Computed values

* CsCl-type AlSc, -0.5% biaxial strain parallel to (001): GGA-PBEsol D_calc 3.201 g/cm^3, ⟨dNN⟩ 2.894 Å, minimum distance from Sc to its nearest neighbors 2.894 Å, first-shell Sc bond distance (max.) 2.894 Å, lattice strain Δd/d0 of the (001) planes 0.773 %
* CuIrLa2Sb4 (No. 115): GGA-PBEsol D_calc 8.678 g/cm^3, ⟨dNN⟩ 2.924 Å, lattice parameter a 4.440 Å, lattice constant c 9.908 Å, ⟨dNN⟩ (Ir site, 4-fold coordination) 2.639 Å
* MnHf (No. 187): MACE-MPA-0 (machine-learned potential) (remark: doubtful: it relaxed to a cell whose proportions differ from the given one's by over 8%) cell volume per atom 16.5 Å³ per atom
* 2H-WSe2 (No. 194): PBEsol0 theoretical band gap 2.11 eV [observed: band gap 1.3 eV (2H, time-resolved ARPES)]
* AlNb3C2 (No. 194): GGA-PBEsol cell volume per atom 13.2 Å³ per atom
* TiO2 (No. 180), shear strain of +4.5% between the [1-100] and [11-20] directions: GGA-PBEsol (remark: without LO-TO splitting) highest Γ-point phonon frequency 981 cm-1 [observed: unstrained TiO2 (rutile, P42/mnm): highest zone-centre phonon 826 cm⁻¹ (single crystal, B2g mode)]
* NbTiO4 (No. 119): DFT-LDA density of electronic states g(E) within roughly 0.2 eV on either side of the Fermi level 0.688 states/eV per atom, largest local magnetic moment (spin contribution) 0.000 μB
* ordered Sc0.25In0.25Al0.5N (No. 10), -2% biaxial strain parallel to (001): GGA-PBE strain energy 13.92 meV per atom, mean in-plane stress (negative in compression) -10.94 GPa
* AgInSn (I4mm): GGA-PBEsol lattice parameter a 3.255 Å, lattice constant c 12.62 Å, D_calc 8.483 g/cm^3, ⟨dNN⟩ 2.995 Å
* Zr3Cu4Ga2 (P-62m): SevenNet-0 (machine-learned potential) lowest q = 0 optical phonon frequency ν_opt (minus sign if imaginary) 64.63 cm-1
* ZrSSe (No. 12): r2SCAN+rVV10 cell volume per atom 24.3 Å³ per atom
* ordered In0.25Ga0.5Al0.25Sb (No. 8): GGA-PBEsol lattice parameter a 14.60 Å, b-axis length 4.399 Å, lattice constant c 7.616 Å, D_calc 5.300 g/cm^3, ⟨dNN⟩ 2.666 Å, angle β between the conventional lattice vectors a and c 100.0 degrees